crystal & symmetry & system & experimental value & functional & remark & result \\
\hline
(010) orthorhombic N$_5$Nb$_3$V$_2$ surface & No. 38 & 14.3 Å thin film & - & GGA-PBE & - & calculated E$_g$ 0.0 eV \\
(110) orthorhombic MoSi$_4$Ti surface & No. 22 & 4.0 Å thin film & - & SevenNet-l3i5 (machine-learned potential) & - & γ$_{surf}$ 1.5 J/m2 \\
Li2PdAl & F-43m & (110) surface, 10.8 Å film & - & GGA-PBE & - & ⟨d$_{NN}$⟩ 2.565 angstrom; film thickness (nucleus to nucleus) 9.046 angstrom; shortest nearest-neighbor distance 2.494 angstrom \\
tetragonal Ca$_3$Hf$_2$O$_{12}$Sn$_2$Sr & No. 81 & - & - & PBE0 & - & calculated E$_g$ 6.6 eV \\
(100) tetragonal Ge$_3$PbSi$_2$ surface & No. 119 & 6.2 Å thin film & - & LDA & - & DOS within ~0.2 eV of E$_F$ 0.423 states/eV per atom \\
monoclinic ordered Sn$_{0.5}$Ge$_{0.125}$Si$_{0.375}$ & No. 6 & Sb at the Sn position (next to 1 Ge and 3 Si), doped with 25% antimony & - & revTPSS & - & DOS within ~0.4 eV of E$_F$ 0.256 states/eV per atom \\
L12 MnNi$_3$ & No. 221 & - & volume 11.60 Å³/atom (diffraction) & GGA-PBEsol & - & average volume per atom 11 Å³/atom \\
Zr4CoAu & I422 & (100) surface, 13.3 Å film & - & GGA-PBE & - & electron work function 3.2 eV \\
trigonal Be$_2$MgP$_2$ & No. 164 & - & a = 3.65, c = 6.222 Å (Guinier X-ray powder diffraction) & GGA-PBEsol & - & unit-cell parameter a 3.627 angstrom; unit-cell parameter c 6.178 angstrom; ρ$_{calc}$ 2.461 g/cm3; ⟨d$_{NN}$⟩ 2.290 angstrom; average distance from P to its 4 nearest neighbors 2.203 angstrom \\
(110) alpha′-CoFe surface & - & 8.0 Å thin film & - & GGA-PBE & - & electron work function 4.8 eV \\
(100) monoclinic O$_3$ScY surface & No. 12 & 17.5 Å thin film & - & LDA & doubtful: it includes the strain energy of another functional's geometry & γ$_{surf}$ 1.1 J/m2 \\
fluorite-type LuH2 & Fm-3m & Ti substituting for Lu, 1 in 8 & - & GGA-PBEsol & - & substitutional energy 1.0 eV \\